First-principles data

* tetragonal Ba$_2$Zn$_7$Al (P-4m2): PET-OMat-S (machine-learned potential) volume per atom 23 Å³ per atom
* hexagonal Mg$_4$IrNiIn$_2$ (P-6m2): optB88-vdW volume per atom 19 Å³ per atom
* monoclinic GaNbO$_4$ (C2/m), uniaxially strained by +1.5% along [100]: r2SCAN meta-GGA volume per atom 13 Å³ per atom [experiment: unstrained GaNbO4 (C2): volume = 12.59 Å³/atom (diffraction)]
* AgCuAlInS4 (I-4): HSE06 hybrid DFT volume per atom 21 Å³ per atom
* Ir2TeSeF2 (P3m1), P3m1 order with 25% unlike pairs: r²SCAN+rVV10 volume per atom 18 Å³ per atom
* orthorhombic C$_2$Cl$_4$N$_3$P (Cmcm), uniaxially strained by -2% along [001]: HSE06+D3 volume per atom 20 Å³ per atom
* ScAgSnS4 (Imma): GGA-PBEsol volume per atom 22 Å³ per atom
* rhombohedral CoPtCu$_5$ (R3m): HSE06 hybrid DFT volume per atom 13 Å³ per atom
* rhombohedral In$_4$BNSb$_4$ (R3m): r2SCAN meta-GGA volume per atom 27 Å³ per atom
* Cd6S5Te (R3): r2SCAN meta-GGA volume per atom 27 Å³ per atom
* monoclinic Bi$_2$Se$_3$ (P2$_1$/m): optB88-vdW volume per atom 31 Å³ per atom [experiment: Bi2Se3 (R-3m): volume = 28.38 Å³/atom (diffraction)]
* orthorhombic Hg$_7$O$_3$Cl$_2$ (Pbcm), -1% biaxial strain parallel to (001): CHGNet 0.3.0 (machine-learned potential) volume per atom 25 Å³ per atom [experiment: unstrained Hg7O3Cl2 (Pbcm): volume = 22.02 Å³/atom (diffraction)]
* monoclinic Al$_4$SiO$_8$ (C2/m), -1.2% biaxial strain parallel to (001): GGA-PBEsol volume per atom 9 Å³ per atom
* antiperovskite Ba3SnO (Pm-3m), at 4 GPa: GGA-PBEsol volume per atom 29 Å³ per atom [experiment: Ba3SnO (Pm-3m) at ambient pressure: volume = 32.34 Å³/atom (diffraction)]
* Mg2Zn3S5 (I-4m2): PBEsol+D3(BJ) volume per atom 20 Å³ per atom
* orthorhombic URe$_2$, +1% biaxial strain parallel to (001): GGA-PBEsol volume per atom 18 Å³ per atom [experiment: unstrained URe2 (Cmcm): volume = 18.12 Å³/atom (diffraction)]
* rock-salt InSe (Fm-3m): DFT-LDA volume per atom 24 Å³ per atom
* Sr5Te4Se (C2/m): r2SCAN meta-GGA volume per atom 36 Å³ per atom
* tetragonal ordered FeSn$_{0.8}$Si$_{0.2}$ (P4/mmm): PET-OMat-S (machine-learned potential) volume per atom 15 Å³ per atom
* hexagonal SrAg$_2$ (P6/mmm): PBEsol+D3(BJ) volume per atom 24 Å³ per atom [experiment: SrAg2 (Imma): volume = 25.57 Å³/atom (diffraction)]
* trigonal Ge$_3$Sn$_8$C (P3m1): PET-OMat-S (machine-learned potential) volume per atom 30 Å³ per atom
* tetragonal TiNb$_2$Cd (P4$_2$/mmc): r2SCAN meta-GGA volume per atom 18 Å³ per atom
* orthorhombic HfRu$_4$Ge$_3$ (Pmmm): PET-MAD-S 1.6 (machine-learned potential) volume per atom 14 Å³ per atom
* tetragonal Pt$_4$Cu$_3$Al (I4/mmm), -1% biaxial strain parallel to (001): GGA-PBEsol volume per atom 13 Å³ per atom